First-principles data

Compound  Space group  Case  lab value  Functional  Volume [Å³/atom]
Ge1 Lu2 Mo1 O8  I-4, tetragonal  -  -  PET-MAD-S 1.6 (machine-learned potential)  11.4
As1 Co4 Ge3 La2  Amm2, orthorhombic  -  -  MACE-MPA-0 (machine-learned potential)  17.1
KCu3O2  P-3m1  -  -  MACE-MPA-0 (machine-learned potential)  19.4
As4 Cd1 In2 Pb1  I-42m, tetragonal  -  -  HSE06  29.2
PbWO4  Cmcm  -  PbWO4 (I41/a): volume = 14.89 Å³/atom (diffraction)  MS-B86bl  14.5
Co1 Ir1 Sb2 Te2  P2₁, monoclinic  -  -  vdW-DF3-opt1  21.3
Br3 Cl3 Cs1 In2 Y1  P1, triclinic  -  -  PBEsol  36.1
Ni1 Ta5  P2/m, monoclinic  -  -  PBEsol  16.5
TaCu3  P-6m2  -  -  MS2  13.3
At3 K1 Rb2  P-3m1, trigonal  -  -  LDA  46.7
Al5 As2 In1 N4  R3, rhombohedral  +2.4% equibiaxial strain in (0001)  -  LDA  15.9
Ge1 S2 Se6 Sn3  P3m1, trigonal  -1.6% equibiaxial strain in (0001)  -  HSE06+D3(BJ)  22.6
In4 N5 Sc1  I4/m, tetragonal  -  -  HSE06  12.3
Al1 Rb1 Si1  P-6m2, hexagonal  -  -  r²SCAN  30.4
Hg1 Se2 Te3 Zn4  R3m, rhombohedral  uniaxial [11-20] strain of +2.4%  -  PBEsol  27.1
Mo1 Nb2 Zr1  Cmmm, orthorhombic  -  -  MACE-MPA-0 (machine-learned potential)  18.6